## BaZn2Si2O7 [Cmcm]
HSE06 results
theoretical direct gap E_g^dir: 5.43 eV
theoretical E_gap with SO coupling: 5.27 eV

## Tl2Te5 (thallium telluride) [C2/m]
HSE06 results
theoretical direct gap E_g^dir: 0.45 eV
theoretical E_gap with SO coupling: 0.00 eV

## Ba2MgTi3O9 [P4/mmm]
HSE06 results
theoretical direct gap E_g^dir: 3.55 eV

## orthorhombic CaPbO3
r2SCAN results
theoretical direct gap E_g^dir: 1.22 eV

## Rb2Cd2TeO6 [C2/m]
HSE06 results
theoretical direct gap E_g^dir: 3.37 eV

## stannite-type Cu2MgSnSe4
HSE06 results
theoretical direct gap E_g^dir: 0.95 eV
theoretical E_gap with SO coupling: 0.88 eV

## AsTeSe2 [P1]
HSE06 results
theoretical direct gap E_g^dir: 1.02 eV
theoretical E_gap with SO coupling: 0.81 eV

## CdZn4Se4S [Imm2]
HSE06 results
theoretical direct gap E_g^dir: 2.24 eV
theoretical E_gap with SO coupling: 2.12 eV
density: 5.08 g/cc
energy above the convex hull of competing phases: 13 meV atom⁻¹

## ScBr3 [R-3]
r²SCAN+rVV10 results
theoretical direct gap E_g^dir: 3.45 eV
experimental value: optical gap 3.5 eV (p to d band edge, approximate, optical absorption)

## PbMgO3 (lead magnesium oxide) [R-3]
HSE06 results
theoretical direct gap E_g^dir: 2.62 eV

## Ag2MoO4 (silver molybdenum oxide) [Fd-3m]
r²SCAN+U+rVV10 results
theoretical direct gap E_g^dir: 2.33 eV
experimental value: optical gap 3.38 eV (the highest of five samples, the lowest being 3.30 eV, at an unstated temperature, by diffuse reflectance, on a powder)

## ZrGeTe4 [Cmc21]
HSE06 results
theoretical direct gap E_g^dir: 0.91 eV

## PmAg3Te3 [R-3]
HSE06 results
remark: 4f levels left out
theoretical direct gap E_g^dir: 1.79 eV

## ZnSc2O4 (zinc scandium oxide) [Fd-3m]
HSE06 results
theoretical direct gap E_g^dir: 4.90 eV

## monoclinic InVO4 [C2/m]
HSE06 results
theoretical direct gap E_g^dir: 4.66 eV

## Cd4GeS6 [Cc]
HSE06 results
theoretical direct gap E_g^dir: 2.44 eV
theoretical E_gap with SO coupling: 2.43 eV
experimental value: band gap 2.49 eV (single crystal, direct, photocurrent quantum yield spectra)